{"formula": "tetragonal Ag2F6Se", "sg": "P4_2/mnm", "xc": "HSE06 hybrid DFT", "calculated minimum direct band gap [eV]": 4.53, "calculated fundamental gap including spin–orbit effects [eV]": 4.12}
{"formula": "hexagonal CeCl6U", "sg": "P-6", "xc": "r2SCAN+U", "calculated minimum direct band gap [eV]": 0.82, "calculated fundamental gap including spin–orbit effects [eV]": 0.58}
{"formula": "Cu3O2(SO4)", "sg": "P21", "xc": "HSE06 hybrid DFT", "calculated minimum direct band gap [eV]": 2.70}
{"formula": "CoMnFeO4", "sg": "P4122", "xc": "HSE06 hybrid DFT", "calculated minimum direct band gap [eV]": 2.07}
{"formula": "RbPbInCl6", "sg": "P-31c", "xc": "HSE06 hybrid DFT", "calculated minimum direct band gap [eV]": 4.86, "calculated fundamental gap including spin–orbit effects [eV]": 4.64, "calculated smallest direct gap including spin–orbit coupling (SOC) [eV]": 4.69}
{"formula": "orthorhombic copper cadmium germanium selenide", "observed": "band gap 1.2 eV (wurtz-stannite, 300 K, direct), band gap 1.2 eV (orthorhombic)", "xc": "HSE06 hybrid DFT", "calculated minimum direct band gap [eV]": 0.94, "calculated fundamental gap including spin–orbit effects [eV]": 0.87, "calculated smallest direct gap including spin–orbit coupling (SOC) [eV]": 0.87}
{"formula": "tetragonal Ba2CdF2S2", "sg": "P-4m2", "xc": "r2SCAN meta-GGA", "calculated minimum direct band gap [eV]": 2.78}
{"formula": "triclinic C10H12N2O3S", "sg": "P-1", "xc": "HSE06 hybrid DFT", "calculated minimum direct band gap [eV]": 2.84, "calculated fundamental gap including spin–orbit effects [eV]": 2.81}
{"formula": "cubic Ba2O6RuTi", "sg": "Fm-3m", "xc": "HSE06 hybrid DFT", "calculated minimum direct band gap [eV]": 1.44}
{"formula": "trigonal BiO6SbSn", "sg": "P312", "observed": "BiO6SbSn (cubic pyrochlore, Fd-3m): band gap 2.83 eV (powder, UV-vis diffuse reflectance)", "xc": "HSE06 hybrid DFT", "calculated minimum direct band gap [eV]": 3.88, "calculated fundamental gap including spin–orbit effects [eV]": 3.02, "calculated smallest direct gap including spin–orbit coupling (SOC) [eV]": 3.22}
{"formula": "monoclinic SnPO3F (tin(II) monofluorophosphate)", "sg": "P2_1/c", "xc": "HSE06 hybrid DFT", "calculated minimum direct band gap [eV]": 4.45, "calculated fundamental gap including spin–orbit effects [eV]": 4.43, "calculated smallest direct gap including spin–orbit coupling (SOC) [eV]": 4.43}
{"formula": "monoclinic CaSe2", "sg": "C2/c", "xc": "HSE06 hybrid DFT", "calculated minimum direct band gap [eV]": 1.25, "calculated fundamental gap including spin–orbit effects [eV]": 1.17}
{"formula": "triclinic C8H9NO5S", "sg": "P-1", "xc": "r2SCAN+rVV10", "calculated minimum direct band gap [eV]": 2.78}
{"formula": "triclinic Cd2CuO8P2", "sg": "P-1", "xc": "r2SCAN+U", "calculated minimum direct band gap [eV]": 2.46}
{"formula": "tetragonal Ge2HfO8Zr", "sg": "I-4m2", "xc": "HSE06 hybrid DFT", "calculated minimum direct band gap [eV]": 6.29, "calculated fundamental gap including spin–orbit effects [eV]": 6.29, "calculated smallest direct gap including spin–orbit coupling (SOC) [eV]": 6.29}
{"formula": "Ba(OH)2·H2O", "sg": "Pmc21", "xc": "HSE06 hybrid DFT", "calculated minimum direct band gap [eV]": 6.13, "calculated fundamental gap including spin–orbit effects [eV]": 6.13}
{"formula": "rhombohedral CaIrO6Sr3", "sg": "R-3c", "xc": "HSE06 hybrid DFT", "calculated minimum direct band gap [eV]": 1.41}
{"formula": "rhombohedral F6ITl", "sg": "R-3m", "xc": "HSE06 hybrid DFT", "calculated minimum direct band gap [eV]": 4.82, "calculated fundamental gap including spin–orbit effects [eV]": 4.07, "calculated smallest direct gap including spin–orbit coupling (SOC) [eV]": 4.29}
{"formula": "triclinic Cr2KMnO8", "sg": "P-1", "xc": "HSE06 hybrid DFT", "calculated minimum direct band gap [eV]": 2.66}
{"formula": "orthorhombic CuSeO3·2H2O", "sg": "P2_12_12_1", "xc": "HSE06 hybrid DFT", "calculated minimum direct band gap [eV]": 4.17}
{"formula": "rhombohedral Na3S8Tb3Zr", "sg": "R-3m", "xc": "HSE06 hybrid DFT", "remark": "4f levels left out", "calculated minimum direct band gap [eV]": 2.73}
{"formula": "trigonal Cr2NiO8Rb", "sg": "P-3", "xc": "HSE06 hybrid DFT", "calculated minimum direct band gap [eV]": 2.00}
{"formula": "tetragonal Ca3N4Np", "sg": "I4/mmm", "xc": "HSE06 hybrid DFT", "calculated minimum direct band gap [eV]": 2.72}
{"formula": "KNaBeBr4", "sg": "P21/m", "xc": "HSE06 hybrid DFT", "calculated minimum direct band gap [eV]": 5.61, "calculated fundamental gap including spin–orbit effects [eV]": 5.53}
{"formula": "tetragonal HgMgSe4Zn2", "sg": "I-42m", "xc": "GW (G0W0@r2SCAN)", "calculated minimum direct band gap [eV]": 2.27, "Z factor at the valence band edge": 0.77, "spectral weight of the quasiparticle peak at the CBM": 0.80, "calculated fundamental gap including spin–orbit effects [eV]": 2.16, "calculated smallest direct gap including spin–orbit coupling (SOC) [eV]": 2.16}
{"formula": "orthorhombic Cl8Li5Ti", "sg": "Cmmm", "xc": "HSE06 hybrid DFT", "calculated minimum direct band gap [eV]": 2.95}
{"formula": "cubic CaZrF6", "sg": "Fm-3m", "xc": "HSE06 hybrid DFT", "calculated minimum direct band gap [eV]": 9.26, "calculated fundamental gap including spin–orbit effects [eV]": 9.22}
{"formula": "RbNaOsCl6", "sg": "C2", "xc": "HSE06 hybrid DFT", "calculated minimum direct band gap [eV]": 1.67}
{"formula": "CoMnGaSe4", "sg": "P4122", "xc": "HSE06 hybrid DFT", "calculated minimum direct band gap [eV]": 0.26}
{"formula": "monoclinic S4SrTl2U", "sg": "P2/m", "xc": "HSE06 hybrid DFT", "calculated minimum direct band gap [eV]": 2.49}
{"formula": "monoclinic Cl4LiMnTl", "sg": "P2_1/m", "xc": "HSE06 hybrid DFT", "calculated minimum direct band gap [eV]": 5.09, "calculated fundamental gap including spin–orbit effects [eV]": 4.71}
{"formula": "cubic GeRhTa", "sg": "F-43m", "xc": "HSE06 hybrid DFT", "calculated minimum direct band gap [eV]": 2.25, "calculated fundamental gap including spin–orbit effects [eV]": 1.63, "calculated smallest direct gap including spin–orbit coupling (SOC) [eV]": 2.07}